DFT results

| crystal | symmetry | system | experimental value | method | remark | result |
|---|---|---|---|---|---|---|
| Nb<sub>2</sub>PtSi<sub>2</sub> | Immm, No. 71 | with the lattice vectors of Nb<sub>2</sub>NiSi<sub>2</sub> | - | MS-PBEl | - | density of electronic states g(E) within roughly 0.2 eV on either side of the Fermi level 0.310 states/eV per atom |
| Mo<sub>2</sub>NiRh | Cmmm, No. 65 | - | - | PET-OMat-S (machine-learned potential) | - | compression modulus 243 GPa |
| Pd<sub>3</sub>NiSi<sub>2</sub> | P-4m2, No. 115 | - | - | DFT-r2SCAN | doubtful | density of electronic states g(E) within roughly 0.2 eV on either side of the Fermi level 0.519 states/eV per atom |
| gupeiite (Fe<sub>3</sub>Si) | - | -1.2% [110] uniaxial strain | unstrained Fe3Si (DO3, Fm-3m): ordered moment 2.2 μB (for Fe, Fe [B] site, 8 Fe neighbours) | DFT-r2SCAN | - | density of electronic states g(E) within roughly 0.2 eV on either side of the Fermi level 0.728 states/eV per atom; average Fermi velocity 4.040 10⁵ m/s; degree of spin polarisation around E<sub>F</sub> -43.73 %; highest spin moment of any atom 2.659 μ_B; E(ε) − E(0) 0.128 meV per atom; uniaxial stress σ (positive in tension) -0.884 GPa |
| ordered In<sub>0.5</sub>Al<sub>0.5</sub>MoO<sub>4</sub> | P-3m1, No. 164 | under biaxial strain of +1% in the (0001) plane | - | DFT-PBEsol | without LO-TO splitting | top zone-centre optical mode 975 1/cm |
| CsHgF | P4/nmm | - | - | DFT-PBEsol | without LO-TO splitting | top zone-centre optical mode 141 1/cm |
| PtCu<sub>5</sub> | P4/mmm, No. 123 | - | - | DFT-PBEsol | - | atomic volume 12.0 Å³/atom |
| Sc<sub>4</sub>FeRu<sub>3</sub>In<sub>4</sub> | Imm2, No. 44 | - | - | DFT-PBEsol | - | ScRuIn–ScFeIn mixing energy (I4mm endmembers as reference) 3.704 meV per atom |
| O1-NiO<sub>2</sub> | P-3m1, No. 164 | +1.5% axial strain along [1-100] at fixed cross-section | - | HSE06+D3(BJ) | - | calculated minimum direct energy gap 2.502 eV |
| Sc<sub>2</sub>WN<sub>4</sub> | Fddd, No. 70 | - | - | DFT-r2SCAN | - | atomic volume 12.9 Å³/atom |
| CsLiMgTe<sub>2</sub> | I-4m2, No. 119 | - | - | DFT (LDA) | - | direction-averaged hole mass m<sub>h</sub> (harmonic mean) 1.041 m_e |
| ordered Ba<sub>0.5</sub>Sr<sub>0.5</sub>CO<sub>3</sub> | Pm, No. 6 | - | - | WC | - | direction-averaged hole mass m<sub>h</sub> (harmonic mean) 2.297 m_e |
| Ti<sub>6</sub>SeO<sub>5</sub> | P-62m, No. 189 | - | - | DFT-r2SCAN | - | calculated electronic band gap 0.00 eV |
| SrZn<sub>2</sub>F<sub>6</sub> | P-31m, No. 162 | +1% [1-100] uniaxial strain | - | HSE06+BSE | - | E<sub>b</sub> (lowest direct exciton) 1.748 eV; lowest bright exciton energy 5.945 eV; index of refraction n at a wavelength of 589 nm accounting for electron-hole attraction 1.522 |
| TiRhAl<sub>2</sub> | P4/mmm, No. 123 | - | - | DFT-r2SCAN | - | Θ<sub>D</sub> (elastic) 516.3 K |
| TiPd<sub>5</sub>Si<sub>4</sub> | P4/mmm, No. 123 | - | - | DFT-PBEsol | - | magnetic moment per atom 0.07 μB per atom |
| MgHg<sub>2</sub>Zn<sub>3</sub>Te<sub>6</sub> | P3m1, No. 156 | -3.6% [0001] uniaxial strain | - | DFT-r2SCAN | - | E(ε) − E(0) 9.246 meV per atom; uniaxial stress σ (positive in tension) -2.569 GPa |
| N | Cmcm, No. 63 | -1.5% [010] uniaxial strain | N2 (Pa-3): optical gap 8.5 eV (film, 6 K, VUV absorption) | HSE06+D3 | - | calculated electronic band gap 9.50 eV |
| HgZnCdSe<sub>3</sub> | Cc, No. 9 | +1% [010] uniaxial strain | - | PET-OMat-S (machine-learned potential) | - | lowest optical phonon frequency at Γ (imaginary shown as negative) 28.06 1/cm |
| ordered Cs<sub>0.5</sub>K<sub>0.5</sub>CdCl<sub>2</sub>Br | I4/mmm, No. 139 | - | - | rev-vdW-DF2 | - | isotropic aggregate V<sub>S</sub> 1.972 km s⁻¹; Θ<sub>D</sub> (elastic) 209.9 K |
| SrLaAg<sub>2</sub>As<sub>2</sub> | P-3m1, No. 164 | - | - | PET-MAD-S 1.6 (machine-learned potential) | - | enthalpy of formation -0.93 eV atom⁻¹ |
| Ga<sub>3</sub>P<sub>2</sub>As | I-4m2, No. 119 | under biaxial strain of -3% in the (001) plane | - | PET-OMat-S (machine-learned potential) | - | lowest optical phonon frequency at Γ (imaginary shown as negative) 74.45 1/cm |
| Be2SnZn2Te5 | Imm2 | - | - | DFT-HSE06 | - | atomic volume 28.2 Å³/atom |
| NaIBr<sub>6</sub> | R-3, No. 148 | - | - | DFT-r2SCAN | - | enthalpy of formation -0.53 eV atom⁻¹ |